DFT results

Within r²SCAN, Cu2Mg3(PO4)3 (C2/c) (remark: without LO-TO splitting) is found to have a highest optical phonon frequency at Γ of 1125 cm^-1.
Within r²SCAN, lanthanum orthotellurate (La₂TeO₆) (#19) is found to have an electronic part of the relative permittivity (εel) of 3.85, an ε_ion of 10.5, a refractive index of 1.96, an optical birefringence of 0.020, a sub-gap reflectivity R of 0.105 and an electronic polarizability αe of 15.8 Å³ per formula unit.
Valence-band holes in Mg₂Ge₂As₃P (#5) was studied in HSE06 + spin-orbit coupling, where its max. power factor/τ (T = 300 K) equals 9.0 ×10¹⁰ W/(m K² s), its max. power factor/τ (T = 600 K) equals 29 ×10¹⁰ W/(m K² s) and its max. power factor/τ (T = 900 K) equals 50 ×10¹⁰ W/(m K² s).
GaGeSe₃ (#162) (for T = 300 K) was studied in r2SCAN+rVV10, where its phonon thermal conductivity along the a axis equals 2.9 W m⁻¹ K⁻¹, its lattice contribution to the b-axis thermal conductivity equals 2.9 W m⁻¹ K⁻¹ and its lattice thermal conductivity along the c axis equals 1.1 W m⁻¹ K⁻¹.
Within r²SCAN, Ag2Zn3F8 (C2/m) is found to have an RMS atomic displacement (F, a axis, 298 K) of 0.172 Å, a root-mean-square displacement of fluorine atoms along b at 298 K of 0.145 Å and an rms vibrational amplitude of fluorine in the c direction at 298 K of 0.150 Å.
Within r²SCAN, Zr₃HfO₈ (#2) (for T = 300 K) is found to have a third-order anharmonic force in classically sampled thermal configurations as a percent of the harmonic force of 12, a percent 4-phonon contribution to τ⁻¹ of heat-carrying phonons of 3 and a 100 × κC/(κP + κC) of 7.
Within r²SCAN, SnTiMg₂O₆ (#146) is found to have an ordinary index of refraction no (E ⊥ c) of 2.078 and an index of refraction for c-polarized light of 2.057.
Heusler AlZrPd₂ (#225) was studied in r²SCAN, where its pressure coefficient of the highest-frequency mode equals 3.2 cm-1/GPa, its mode gamma of the highest-energy phonon equals 2.11, its lowest mode Grüneisen constant from 50 cm-1 upwards equals 2.11 and its B0 equals 162 GPa.
Within HSE06 + spin-orbit coupling, n-type conduction in PdCaP₂O₇ (#74) is found to have a Seebeck coefficient α for a doping density of 1e+18/cm³ at 900 K of -766 μV/K, a Seebeck coefficient α for a doping density of 1e+19/cm³ at 900 K of -567 μV/K, a Seebeck coefficient α for a doping density of 1e+20/cm³ at 900 K of -369 μV/K and a Seebeck coefficient α for a doping density of 1e+21/cm³ at 900 K of -167 μV/K.
PdCaTeO₆ (#163) was studied in HSE, where its electronic part of the relative permittivity (εel) equals 4.30, its refractive index equals 2.07, its optical birefringence equals 0.450, its sub-gap reflectivity R equals 0.122 and its electronic polarizability αe equals 14.6 Å³ per formula unit.
Within r²SCAN, Ba3P4O13 (P-1) is found to have a mean atomic volume of 15.2 Å3/atom. In the lab, it shows a volume of 15.02 Å³/atom (293 K, diffraction).
Within r²SCAN, pyrite-type zinc dioxide is found to have a Raman shift Δν̃ of the most intense peak of 882 cm^-1, an area fraction of the most intense Raman line in per cent of 56, a Raman efficiency (strongest line) of 470 ×10⁻⁹ per cm per sr, a differential Raman cross section per unit volume summed over all lines of 840 ×10⁻⁹ per cm per sr and an orientationally averaged clamped-ion permittivity of 3.79.
Within r²SCAN, NiBiIO₆ (#163) (for T = 600 K) is found to have a phonon frequency below which 50% of the heat is carried of 57 cm^-1 and a phonon frequency below which 90% of the heat is carried of 306 cm^-1.
Valence-band holes in Ba₃AsN (#194) was studied in r2SCAN + spin-orbit coupling (remark: The undoped crystal's own electrons and holes change the coefficient by 10 μV/K or more up to 10¹⁸ per cm³ at 900 K, and the second set's often at heavier doping and lower temperature too. Those values hang on the gap, and on giving electrons and holes the same relaxation time. r2SCAN usually makes a gap too narrow. HSE06 gives these bands a gap of 1.40 eV), where its Seebeck coefficient α for a doping density of 1e+18/cm³ at 900 K equals 568 μV/K, its Seebeck coefficient α for a doping density of 1e+19/cm³ at 900 K equals 390 μV/K, its Seebeck coefficient α for a doping density of 1e+20/cm³ at 900 K equals 224 μV/K and its Seebeck coefficient α for a doping density of 1e+21/cm³ at 900 K equals 135 μV/K.
In₅CoTm (#123) was studied in r²SCAN, where its avg. on-site spring constant k of Tm equals 104 N/m, its avg. on-site spring constant k of Co equals 106 N/m and its avg. on-site spring constant k of In equals 93 N/m.
Valence-band holes in Li2BPDC (C₁₄H₈Li₂O₄) (#14) was studied in HSE06 + spin-orbit coupling (remark: The holes are so heavy that they may hop rather than move in bands, which the calculation assumes), where its Seebeck coefficient α for a doping density of 1e+18/cm³ at 300 K equals 702 μV/K, its Seebeck coefficient α for a doping density of 1e+19/cm³ at 300 K equals 504 μV/K, its Seebeck coefficient α for a doping density of 1e+20/cm³ at 300 K equals 306 μV/K and its Seebeck coefficient α for a doping density of 1e+21/cm³ at 300 K equals 115 μV/K.
SnMoO4 (I41md) (at 600 K) was studied in r²SCAN, where its frequency below which phonons contribute 50% of κL in 100 nm grains equals 112 cm^-1 and its frequency below which phonons contribute 90% of κL in 100 nm grains equals 235 cm^-1.
Within r²SCAN, ZrLa₂CaO₆ (#146) (for T = 600 K) is found to have a phonon thermal conductivity along the a axis of 2.6 W m⁻¹ K⁻¹, a lattice contribution to the b-axis thermal conductivity of 2.6 W m⁻¹ K⁻¹ and a lattice thermal conductivity along the c axis of 2.2 W m⁻¹ K⁻¹.
Within r2SCAN+U and HSE06, TaFeSr₂O₆ (#14) is found to have a highest polar longitudinal optical phonon frequency of 755 cm^-1.
Within r²SCAN, sodium trithiophosphate (Na₃POS₃) (#36) is found to have a vibrational Helmholtz energy A_vib at 50 K of 48 meV atom⁻¹, a vibrational Helmholtz energy A_vib at 100 K of 45 meV atom⁻¹, a vibrational Helmholtz energy A_vib at 200 K of 29 meV atom⁻¹, a vibrational Helmholtz energy A_vib at 298 K of 4 meV atom⁻¹, a vibrational Helmholtz energy A_vib at 600 K of -112 meV atom⁻¹ and a vibrational Helmholtz energy A_vib at 1000 K of -324 meV atom⁻¹.
Within r2SCAN+rVV10, LiBaAs (P-6m2) (at 300 K) is found to have a κ_lat of 4.0 W m⁻¹ K⁻¹, an isotope-pure lattice thermal conductivity (LTC) of 4.0 W m⁻¹ K⁻¹, a lattice thermal conductivity including grain-boundary scattering (100 nm grains) of 2.9 W m⁻¹ K⁻¹, a lattice thermal diffusivity of 2.8 mm²/s, a CV per unit volume of 1.42 MJ/(m³ K) and a heat-capacity-weighted anharmonic phonon linewidth as a percentage of frequency of 1.2.
Within r²SCAN, PtK₂S₂ (#71) (for T = 300 K) is found to have a median vg of heat-carrying phonons along the direction of lowest κ of 1.4 km s⁻¹ and a median lifetime of heat-carrying phonons along the direction of lowest thermal conductivity of 13 ps.
Within r²SCAN, Ta₂SrBaO₇ (#71) is found to have a centre of the most intense infrared absorption band of 176 cm^-1, a band strength A of the most intense IR absorption of 2697 km/mol, a combined IR intensity of all vibrational modes of 15532 km/mol and a highest polar longitudinal optical phonon frequency of 865 cm^-1.
IrBa₃NaO₆ (#167) was studied in r²SCAN, where its ΔEf equals -2.25 eV/atom.